Calculations on Ag1 Cl6 Ta1 (R-3, rhombohedral) (under 1.5 GPa pressure) with rev-vdW-DF2 (remark: without LO-TO splitting) yield a highest-frequency Γ mode without LO–TO splitting of 377 1/cm.

With PET-MAD-S 1.6 (machine-learned potential), we obtain for Cu2 Sn1 Te3 (Imm2, orthorhombic) (ε_biax = +1.6% in the (001) plane, all other strains zero) (remark: without LO-TO splitting) a highest-frequency Γ mode without LO–TO splitting of 177 1/cm.

Calculations on Al1 As1 (uniaxial strain ε = +1.5% along [110]) with r2SCAN meta-GGA (remark: without LO-TO splitting) yield a highest-frequency Γ mode without LO–TO splitting of 357 1/cm. Experimentally, unstrained Al1 As1 (zinc blende, F-43m) has a highest zone-centre phonon of 363 cm⁻¹ (Raman).

Calculations on Ag1 S1 Se1 Y1 (R3m, rhombohedral) with HSE06 hybrid DFT (remark: without LO-TO splitting) yield a highest-frequency Γ mode without LO–TO splitting of 242 1/cm.

Calculations on ordered Rb0.5K1.5N2F (Cm, monoclinic) (under 15 GPa pressure) with PET-MAD-S 1.6 (machine-learned potential) (remark: doubtful: it relaxed to a cell whose proportions differ from the given one's by over 8%; without LO-TO splitting) yield a highest-frequency Γ mode without LO–TO splitting of 1970 1/cm.

Calculations on S1 Se1 Zr1 (R-3m, rhombohedral) with rVV10 (remark: without LO-TO splitting) yield a highest-frequency Γ mode without LO–TO splitting of 311 1/cm.

With HSE06 hybrid DFT, we obtain for FeRu3Al4 (P4/mmm) (remark: without LO-TO splitting) a highest-frequency Γ mode without LO–TO splitting of 392 1/cm.

Calculations on Sc2 Si1 Te1 (R3m, rhombohedral) with PET-MAD-S 1.6 (machine-learned potential) (remark: without LO-TO splitting) yield a highest-frequency Γ mode without LO–TO splitting of 323 1/cm.

Calculations on Hf5ZrO3 (P31m) with r2SCAN meta-GGA (remark: without LO-TO splitting) yield a highest-frequency Γ mode without LO–TO splitting of 416 1/cm.

Calculations on pyrite-type TiO2 (Pa-3) with DFT (PBEsol) (remark: without LO-TO splitting) yield a highest-frequency Γ mode without LO–TO splitting of 670 1/cm. In the lab, TiO2 (rutile, P42/mnm) shows a highest zone-centre phonon of 826 cm⁻¹ (single crystal, B2g mode).

Calculations on As2 Os3 (P-3m1, trigonal) (+4.5% [0001]/[11-20] shear strain) with r2SCAN meta-GGA (remark: without LO-TO splitting) yield a highest-frequency Γ mode without LO–TO splitting of 286 1/cm.

Calculations on SrMgAu2Si2 (P-3m1) with r2SCAN meta-GGA (remark: without LO-TO splitting) yield a highest-frequency Γ mode without LO–TO splitting of 277 1/cm.

Calculations on Cs1 In1 S2 (R-3m, rhombohedral) with MACE-MPA-0 (machine-learned potential) (remark: without LO-TO splitting) yield a highest-frequency Γ mode without LO–TO splitting of 261 1/cm.

With r2SCAN meta-GGA, we obtain for Cl1 Gd1 Te1 (P4/nmm, tetragonal) (remark: without LO-TO splitting) a highest-frequency Γ mode without LO–TO splitting of 264 1/cm.

Calculations on TiRh2In (P4/mmm) with DFT (PBEsol) (remark: without LO-TO splitting) yield a highest-frequency Γ mode without LO–TO splitting of 271 1/cm.

Calculations on Ag2 Ge1 Hg1 Te4 (I-4, tetragonal) (ε_biax = +1.5% in the (001) plane, all other strains zero) with DFT (PBEsol) (remark: without LO-TO splitting) yield a highest-frequency Γ mode without LO–TO splitting of 197 1/cm.

Calculations on ordered AlP0.5As0.5 (R-3m, rhombohedral) (biaxially strained by +2.4% in the (0001) plane) with PET-OMat-S (machine-learned potential) (remark: without LO-TO splitting) yield a highest-frequency Γ mode without LO–TO splitting of 312 1/cm.

With PBEsol+D3, we obtain for Cl3 I1 (P-1, triclinic) (under 6 GPa pressure) (remark: without LO-TO splitting) a highest-frequency Γ mode without LO–TO splitting of 352 1/cm.

With PET-MAD-S 1.6 (machine-learned potential), we obtain for Cr1 V7 (I4/mmm, tetragonal) (biaxially strained by +3% in the (001) plane) (remark: without LO-TO splitting) a highest-frequency Γ mode without LO–TO splitting of 264 1/cm.

Calculations on C5 N4 (R3c, rhombohedral) (under 1.5 GPa pressure) with r²SCAN+D3(BJ) (remark: without LO-TO splitting) yield a highest-frequency Γ mode without LO–TO splitting of 2374 1/cm.

Calculations on Br1 Ce1 O1 (P4/nmm, tetragonal) with MACE-MPA-0 (machine-learned potential) (remark: without LO-TO splitting) yield a highest-frequency Γ mode without LO–TO splitting of 358 1/cm.

With DFT (PBEsol), we obtain for Pb1 Si1 Sn2 (P-6m2, hexagonal) (remark: without LO-TO splitting) a highest-frequency Γ mode without LO–TO splitting of 402 1/cm.

With DFT (PBEsol), we obtain for Al1 As4 Ga1 In1 V1 (Pm, monoclinic) (remark: without LO-TO splitting) a highest-frequency Γ mode without LO–TO splitting of 344 1/cm.

With r2SCAN meta-GGA, we obtain for Cu5 Nb1 (Cmmm, orthorhombic) (remark: without LO-TO splitting) a highest-frequency Γ mode without LO–TO splitting of 251 1/cm.

Calculations on La2Ag6AlGa3 (P-6m2) with DFT (PBEsol) (remark: without LO-TO splitting) yield a highest-frequency Γ mode without LO–TO splitting of 285 1/cm.

With DFT (PBEsol), we obtain for LuInSe2 (Cm) (remark: doubtful: it relaxed to a cell whose proportions differ from the given one's by over 8%; without LO-TO splitting) a highest-frequency Γ mode without LO–TO splitting of 165 1/cm.

Calculations on H4GeNCl3 (R3) (at 0.5 GPa) with HSE06+D3 (remark: without LO-TO splitting) yield a highest-frequency Γ mode without LO–TO splitting of 3452 1/cm.

With DFT (PBEsol), we obtain for As3 S1 Sc4 (Cmmm, orthorhombic) (remark: without LO-TO splitting) a highest-frequency Γ mode without LO–TO splitting of 286 1/cm.

Calculations on Ge3 Se1 Te2 (P3m1, trigonal) (biaxially strained by +1.2% in the (0001) plane) with DFT-LDA (remark: without LO-TO splitting) yield a highest-frequency Γ mode without LO–TO splitting of 185 1/cm.

Calculations on As1 Li1 Sr1 (P6_3/mmc, hexagonal) with SOGGA11 (remark: without LO-TO splitting) yield a highest-frequency Γ mode without LO–TO splitting of 466 1/cm.

Calculations on Ba1 Pt1 Sn2 (R-3m, rhombohedral) with HSE06 hybrid DFT (remark: without LO-TO splitting) yield a highest-frequency Γ mode without LO–TO splitting of 150 1/cm.

With r2SCAN meta-GGA, we obtain for foordite SnNb2O6 (biaxially strained by -4.5% in the (001) plane) (remark: without LO-TO splitting) a highest-frequency Γ mode without LO–TO splitting of 921 1/cm.